Simulation summary

PET-OMat-S (machine-learned potential) gives CoFe7SnTa3 (space group R3m, rhombohedral) an enthalpy of formation of -0.2 eV/atom. DFT (r2SCAN) predicts that potassium astatide (space group Fm-3m, cubic) has an enthalpy of formation of -1.7 eV/atom. OFR2 predicts that BiLaTeY (space group R3m, rhombohedral) (remark: doubtful: it includes the strain energy of another functional's geometry) has an enthalpy of formation of -1.4 eV/atom. PET-OMat-S (machine-learned potential) predicts that copper indium sulfide (space group Pna21, orthorhombic) has an enthalpy of formation of -0.5 eV/atom. Experiment gives CuInS2 (I-42d) a formation enthalpy of -222 kJ/mol (give or take 0.034, from 902 to 1,110 K, by Knudsen-cell mass spectrometry).